Computed values

MnBi (P63/mmc) | DFT-PBE | volume 23.2 Å³ per atom [lab value: volume 24.50 Å³/atom (diffraction)]
gallium aluminum phosphide (Ga<sub>2</sub>AlP<sub>3</sub>) (Imm2, #44), (010)-oriented surface, 5.8 Å thick film | DFT-PBE | surface energy 0.79 J/m²
rutile O<sub>2</sub>Sn, neutral H interstitial, 24-atom supercell, O-rich conditions | DFT-PBEsol | defect formation energy 0.44 eV
nickel antimonide (NiSb<sub>2</sub>) (Pnnm, #58), (100)-oriented surface, 5.2 Å thick film | DFT (LDA) (remark: doubtful: it includes the strain energy of another functional's geometry) | surface energy 1.52 J/m²
Pb<sub>7</sub>S<sub>6</sub>Se (C2/m, #12), neutral vacancy on the Pb sublattice (site 4 of 4), 28-atom simulation cell, with respect to the elemental phases | PET-OMAD-S (machine-learned potential) | defect formation energy 1.85 eV
Au-Cu compound AuCu<sub>3</sub> (P-6m2, #187) | MACE-MPA-0 (machine-learned potential) | elastic constant C44 32.14 GPa
Ge<sub>3</sub>O<sub>8</sub>Sn (Cmmm, #65), neutral vacancy on the Ge sublattice (site 1 of 2), 24-atom supercell | DFT-PBE | mean outward shift of the defect site's first shell of neighbours 0.097 Å | largest shift of a host atom 0.130 Å
InAlO3 (R3c), (11-20) surface, 7.8 Å film | DFT-r2SCAN | electron affinity 4.41 eV
GaAl4As5 (R3m), (11-20) surface, 6.1 Å film | DFT-PBE | ionization potential 5.29 eV
magnesium zinc selenide (MgZnSe<sub>2</sub>) (P3m1, #156), (11-20)-oriented surface, 8.2 Å thick film | HSE06@PBE | theoretical band gap 3.38 eV
aluminum sulfide (AlS) (P6<sub>3</sub>mc, #186), Sb dopant on a S site (site 1 of 4), 1 out of 24 | PBE+D3(BJ) | theoretical gap between filled and empty levels 0.221 eV
CuPt-ordered InAlP2 (R3m), neutral P vacancy (next to 3 Al and 1 In), 28-atom cell, from the pure elements | DFT-PBEsol | defect formation energy 3.71 eV
sodium lanthanum oxide (NaLaO<sub>2</sub>) (I4<sub>1</sub>/amd, #141) | DFT-PBE | shear modulus (Hill average) 36.72 GPa | Young's modulus (Hill average) 96.06 GPa | elastic constant C11 153.5 GPa | elastic constant C12 84.90 GPa | elastic constant C13 61.85 GPa | elastic constant C33 82.62 GPa
AsEuISr (R3m, #160), (11-20)-oriented surface, 8.9 Å thick film | DFT-r2SCAN | net moment 1.75 μB per atom
CuInP<sub>2</sub>Se<sub>6</sub> (P-31c, #163), 2D sheet, thickness of 2 layers | PBE+D3(BJ) | electron affinity 4.84 eV
gallium aluminum antimonide (GaAl<sub>4</sub>Sb<sub>5</sub>) (Imm2, #44), (100)-oriented surface, 8.7 Å thick film | rev-vdW-DF2 | electron affinity 4.13 eV
TaMoS4 (P-6m2), Bi substituting for Ta, 1 in 4 | DFT-PBE (remark: doubtful: it includes the strain energy of another functional's geometry) | substitution energy 5.47 eV
CdI2-type HfS<sub>2</sub>, 2D sheet, 1L | rev-vdW-DF2 | electron affinity 5.31 eV
tantalum vanadium nitride (TaVN<sub>2</sub>) (P-6, #174), Nb dopant on a Ta site (site 1 of 3), 16.7% Nb doping | DFT-r2SCAN | density of states within about 0.4 eV of the Fermi level 0.215 states/eV per atom
Sc2SiGeO7 (Cm) | SevenNet-l3i5 (machine-learned potential) | energy of formation -2.85 eV per atom
As2S3 (P21/c) | PBE+D3(BJ) | energy of formation -0.21 eV per atom [lab value: formation enthalpy -91.6 kJ/mol (orpiment, 298.15 K)]
ScNi2 (Fd-3m), Cu substituting for Ni, 1 in 16 | DFT-PBEsol | substitution energy 0.43 eV
gallium aluminum arsenide (Ga<sub>4</sub>Al<sub>3</sub>As<sub>7</sub>) (Cm, #8), neutral Al-on-As antisite defect (site 3 of 7), 42-atom simulation cell, with respect to the elemental phases | DFT-PBE | defect formation energy 3.02 eV
cesium aluminum bromide (CsAlBr<sub>4</sub>) (Pnma, #62), (001)-oriented surface, 10.3 Å thick film | HSE06@PBE | theoretical smallest direct gap 5.509 eV